At the DFT-r2SCAN level, ordered W₀.₅Mo₀.₅ (Cmmm) (+2% equibiaxial strain in (010)) shows a mean atomic volume of 16.2 Å3/atom.
According to DFT-PBEsol, GeIr₃PtSi₃ (Pm) has a mean atomic volume of 14.6 Å3/atom.
At the PET-OMAD-S (machine-learned potential) level, NTiW (P4/nmm) shows a mean atomic volume of 11.8 Å3/atom.
At the PET-OMat-S (machine-learned potential) level, BCPr (I4mm) shows a mean atomic volume of 17.8 Å3/atom.
According to DFT-PBE, Pb₄S₅Sn (I4/mmm) has a mean atomic volume of 26.5 Å3/atom.
According to DFT-PBEsol, CGeSn₂ (P3m1) has a mean atomic volume of 21.7 Å3/atom.
At the DFT-PBEsol level, germanium(IV) oxide (GeO₂) (P6₄22) shows a mean atomic volume of 16.5 Å3/atom. Experimentally, GeO2 (P42/mnm) has a volume of 9.26 Å³/atom (diffraction).
According to MACE-MPA-0 (machine-learned potential), CuFeSn2O6 (R3) has a mean atomic volume of 12.0 Å3/atom.